Calculated properties

At the DFT (PBEsol) level, Ag3Pt intermetallic in Pm-3m, #221 shows a longitudinal speed of sound in a polycrystal of 3.934 km/s, a transverse speed of sound in a polycrystal of 1.742 km/s and an elastic Debye temperature of 231.9 K. When CdF2 (Fm-3m) at ambient pressure is measured, the electron mass is 0.4 m_e. At the WC level, fluorite CdF2 in Fm-3m (at 10 GPa) shows a mean electron mass of 0.37 m_e. At the vdW-DF2 level, the hafnium tantalum silicide HfTaSi in Ima2, #46 shows a volume of 18 Å³/atom. According to PET-OMat-S (machine-learned potential), SnSi3 in P3m1 (-0.8% biaxial strain in the (0001) plane) has a volume of 24 Å³/atom. According to DFT-LDA, CoIr2Al3 intermetallic in P-3m1, #164 has an energy of formation of -0.8 eV/atom. Experimentally, Ag (Fm-3m) has a resistivity of 1.59 μΩ cm (DC), a resistivity of 1.59 μΩ cm (bulk) and an electron–phonon coupling constant of 0.11 (tunnelling). At the r2SCAN meta-GGA level, hcp Ag in P6_3/mmc, #194 shows a resistivity from phonons at 300 K (in the basal plane) of 1.911 μΩ cm, a resistivity from phonons at 300 K (along c) of 1.928 μΩ cm, an electron-phonon coupling constant λ of 0.148 and an electrons' mean free path at 300 K of 45.85 nm. At the DFT-LDA level, Rb2O6IBr in R3m, #160 shows a static permittivity of 8. Experiment gives BP (F-43m) a smallest direct gap of 4.25 eV (film, photo- and electroreflectance). At the rSCAN level, wurtzite BP in P63mc (-3.6% biaxial strain in the (11-20) plane) shows a calculated smallest direct gap of 2.387 eV. At the PBE+D3(BJ) level, antifluorite K2Se in Fm-3m shows a calculated smallest direct gap of 2.417 eV. At the PET-OMAD-S (machine-learned potential) level, the indium aluminum arsenide InAl2As3 in I-4m2, #119 shows a mean lattice thermal conductivity at 300 K of 16.56 W/(m K), a lattice thermal conductivity across the c axis at 300 K of 18.86 W/(m K) and a mean lattice thermal conductivity at 300 K with a single isotope of each element of 16.58 W/(m K). At the DFT (PBEsol) level, B2 OsSi shows a bulk modulus of 317 GPa. According to DFT (PBE), B1 MgS (biaxially strained by +2% in the (001) plane, cell otherwise fixed) has a hole mass (harmonic mean over directions) of 0.497 m_e. According to DFT (PBEsol), B2 ScAg in Pm-3m (+3% uniaxial strain along [001]) has a density of 6.534 g/cm³, a mean distance to the nearest neighbour of 2.934 Å, a shortest distance from Sc to its first shell of neighbours of 2.934 Å, a longest distance from Sc to its first shell of neighbours of 2.934 Å and a mean transverse strain of -1.256 %. At the HSEsol level, Cs2TeI6 in Fm-3m, #225 (under an applied pressure of 0.5 GPa) shows a calculated smallest direct gap of 2.195 eV. According to DFT (PBEsol), Mg3S2 in R32 (remark: without LO-TO splitting) has a top optical phonon of 282 cm-1. When unstrained ZnO (zinc blende, F-43m) is measured, the band gap is 3.27 eV. According to optB88-vdW, zinc-blende ZnO (+1.5% (001) biaxial strain) has a calculated smallest direct gap of 0.828 eV.